Simulation summary

| Formula | Symmetry | Case | Functional | Remark | Result | experiment |
|---|---|---|---|---|---|---|
| CdSc2S4 thiospinel | - | - | ensemble Monte Carlo (on r2SCAN's valleys corrected by HSE06) | - | fall of the electrons' velocity between the field of its maximum and twice that field 32 %; maximum drift velocity of electrons 1.592 10⁷ cm/s; field at which electrons reach 90% of their maximum velocity 120 kV/cm; electron mobility along the field by Monte Carlo 230 cm²/(V s); field at the electrons' peak velocity 150 kV/cm; mean energy of electrons at 100 kV/cm 0.108 eV | - |
| MgGe(BO3)2 | R-3 | (2-1-16) surface | r²SCAN | - | surface energy 1.19 J/m² | - |
| YCrB4 | #55 | - | Boltzmann equation in r2SCAN | - | share of the lattice thermal conductivity that is tunnelling between modes at 300 K by the Boltzmann equation in r2SCAN 0.75 %; mean width of the phonons, as a share of their frequency, at 300 K by the Boltzmann equation in r2SCAN 0.31 % | - |
| Ba2ScAs2 | #72 | - | r²SCAN | - | ratio of the second-greatest to the greatest of the three principal plasma energies 0.98; share of sunlight that a flat surface absorbs 73 %; transmittance of daylight through a film 10 nm thick 65 %; plasmonic quality −ε1/ε2 at 633 nm 0.00; reflectance at 633 nm 24 %; contrast of the reflectance between polarisations at 633 nm 8 points | - |
| SiAsN3 | #4 | (21-1) slab | r²SCAN | may be polar | surface energy 1.60 J/m² | - |
| Ti6Al2C | #225 | - | r²SCAN | - | density 4.21 g/cm³; energy above competing phases 48 meV/atom; cohesive energy 5.22 eV/atom; states at Fermi level 1.16 per eV per atom | - |
| BeTe | #216 | - | strained cells' levels (r2SCAN, without spin-orbit coupling) | - | holes' deformation potential 2.1 eV | - |
| GaAs | - | - | DD-RSH-CAM with spin-orbit coupling | - | calculated excess of the least direct gap over the band gap by DD-RSH-CAM 0.00 eV | - |
| Cd3SeS2 | #43 | - | HSE06 | - | calculated least direct gap 1.89 eV | - |
| In5SnSb3Te | #1 | - | r2SCAN+rVV10 | - | formation energy -0.20 eV per atom | - |
| YScO3 | #73 | - | PBE0 | - | calculated band gap 6.37 eV | YScO3 (amorphous): band gap = 6.0 eV (film) |
| full-Heusler Ni2HfSn | Fm-3m | - | PBEsol | - | volume 14.9 Å³ per atom | volume = 15.19 Å³/atom (diffraction) |